Simulation summary

1. O1 S1 Sn1 (P2₁3), +1% axial strain in the [110] direction: DFT-r2SCAN computed min. direct gap 0.493 eV
2. PdPt3SiGe3 (Pm), -0.8% biaxial strain in the (010) plane: DFT-PBE atomic volume 16.5 Å3/atom
3. Ge1 Sb2 Se2 Te2, two-dimensional (2D) nanosheet, uniaxial ΔL/L_0 = +2% along the in-plane direction orthogonal to a shortest lattice vector: DFT (LDA) total energy per atom referenced to zero strain 2.273 meV/atom, in-plane uniaxial stress (+ tensile, − compressive) 1.784 N/m
4. Hf1 Pd1 Si1 (Pnma), 5 GPa: PET-MAD-S 1.6+D3(BJ) (machine-learned potential) atomic volume 15.3 Å3/atom [lab value: Hf1 Pd1 Si1 (Pnma) at ambient pressure: volume 16.05 Å³/atom (diffraction)]